Computed values

- CdGe5Te6 [P3m1, no. 156]: HSE06 with spin-orbit coupling difference between the direct and fundamental band gaps (HSE06+SOC) 0.07 eV, E_g(HSE06) − E_g(HSE06+SOC) 0.20 eV
- LiAlS2 [P2/m]: r²SCAN total magnetic moment per atom 0.00 μB per atom
- Ba3Ir(CN)3 [P63/m], temperature: 300: Boltzmann equation in PET-OMat, on a structure that the potential relaxed and DFT didn't orientationally averaged κ_ph at T = 300 K from the BTE with MLIP force constants 1.68 W/(m K), lattice thermal conductivity along the most conductive direction at 300 K from the Boltzmann transport equation with a machine-learned potential 2.23 W/(m K), smallest eigenvalue of κ_lat (ML potential, phonon BTE, T = 300 K) 1.40 W/(m K), anisotropy factor κ_lat(max)/κ_lat(min) at T = 300 K from the BTE with MLIP force constants 1.60, MLIP-BTE average κ_lat at 300 K with no isotope scattering 1.68 W/(m K), mean ratio of phonon linewidth to phonon frequency at 300 K from the Boltzmann equation with MLIP force constants 4.6 %
- Li9Cr2F15 [P-3]: r2SCAN+U ρ 3.06 g/cm3, formation energy with respect to competing phases 19 meV atom⁻¹
- ullmannite-type IrSbS: r2SCAN+rVV10 atomic volume 18.5 Å3/atom; vs experiment: IrSbS (Pca21): volume = 18.23 Å³/atom (diffraction)
- tetragonal zircon BiVO4: r²SCAN zero-frequency permittivity ε(0) used in polaron modelling 50.8
- RbSrAs [P63/mmc]: HSE06 calculated lowest direct bandgap 1.36 eV
- LiCu2VO4 [I-42m]: r²SCAN formation energy per atom -1.75 eV per atom
- KIrS2 [R-3m, no. 166], temperature: 300: Boltzmann equation in PET-MAD, on a structure that the potential relaxed and DFT didn't relative coherence contribution to the lattice thermal conductivity at 300 K (BTE, machine-learned potential) 0.0 %, relative contribution of four-phonon processes to the scattering of heat-carrying modes at 300 K, from the Boltzmann transport equation with a machine-learned potential 17 %, phonon mean free path at which the normalized cumulative κ_L reaches 0.5 (BTE with an MLFF, T = 300 K) 76.8 nm
- Rb3In2P3 [P-62m]: r2SCAN+rVV10 ρ 3.73 g/cm3, atomisation energy per atom 2.73 eV per atom
- CaUO4 [R-3m]: r2SCAN+rVV10 formation energy per atom -3.52 eV per atom; vs experiment: formation enthalpy = -1998.3 kJ/mol (298 K)
- SrMo2N2 [P-3m1, no. 164]: isotropic Eliashberg theory in PBEsol T_c (isotropic Migdal–Eliashberg) 0.3 K
- Ba3AgAuO5 [C2/c, no. 15]: HSE06 calculated lowest direct bandgap 2.59 eV, calculated fundamental gap including spin–orbit effects 2.36 eV
- K2CuBi [Cmcm, no. 63]: r2SCAN+rVV10 total magnetic moment per atom 0.00 μB per atom
- CuPt-ordered In2SbAs: PBEsol, quasi-harmonic to first order average linear thermal expansion coefficient at 300 K (PBEsol) 5.4 10⁻⁶/K, average α_L (PBEsol, 300–1000 K) 5.8 10⁻⁶/K, Grüneisen γ (PBEsol, 300 K) 0.61
- LiZnVO4 [Cmcm]: r²SCAN static relative permittivity 11.8; vs experiment: LiZnVO4 (R-3): static permittivity = 7.6 (microwave dielectric measurement)
- KLi3Se2 [C2/m]: PBEsol ρ 2.77 g/cm3
- TlZrN2 [P63/mmc]: r²SCAN ρ 9.04 g/cm3, atomisation energy per atom 4.86 eV per atom, DOS at the Fermi level 0.444 per eV per atom
- BaMn2As2 [I4/mmm, no. 139]: HSE06 calculated E_gap 1.01 eV; vs experiment: band gap = 0.86 eV (single crystal, infrared transmission)
- Ni3HgBiS2 [R-3m, no. 166]: PBEsol ρ(300 K) 37.0 micro-ohm cm
- Rb2CdBr4 [I4/mmm]: r2SCAN+rVV10 atomic volume 35.8 Å3/atom
- Sn2O3 [R-3, no. 148]: r²SCAN ρ 5.34 g/cm3, atomisation energy per atom 4.63 eV per atom
- LiTlO2 [Fd-3m]: r²SCAN ρ 8.34 g/cm3, formation energy with respect to competing phases 45 meV atom⁻¹, atomisation energy per atom 3.54 eV per atom
- LiUF6 [R-3, no. 148]: r2SCAN+U ρ 5.28 g/cm3, formation energy with respect to competing phases -66 meV atom⁻¹
- Ni3InH [Pm-3m, no. 221]: r²SCAN frequency of the highest optical mode at q = 0 neglecting LO–TO splitting 589 cm-1, frequency of the lowest-lying optical mode 152 cm-1, frequency of H vibrating in phase with its periodic images 587 cm-1
- YCd2InS4 [P-3m1, no. 164]: HSE06 formation energy per atom -1.14 eV per atom
- BaMg2PdH8 [P-3m1]: r2SCAN+rVV10 minimum plasma energy over polarizations 1.85 eV, flat-surface solar absorptance 56 %, −ε′/ε″ (633 nm) 0.00, reflectivity R(λ = 633 nm) 39 %, luminous transmittance in daylight (10 nm film) 55 %, reflectivity difference ΔR between polarisations at λ = 633 nm 7 points
- BaYAgS3 [C2/m]: HSE06 calculated E_gap 1.87 eV
- BaAuBi [P63/mmc, no. 194]: r2SCAN+rVV10 atomic volume 32.2 Å3/atom; vs experiment: volume = 31.84 Å³/atom (diffraction)
- Zr5Sn3O [P63/mcm]: phonons alone in r2SCAN, at 300 K electron mean free path λ (300 K) 3.7 nm
- Ac2BeO4 [P21/c, no. 14]: r²SCAN (remark: without LO-TO splitting) ω_max(Γ) 808 cm-1
- δ-AlO(OH) [Pmn21, no. 31]: PBEsol, at 0 K, by one route spontaneous polarisation 23.0 μC/cm²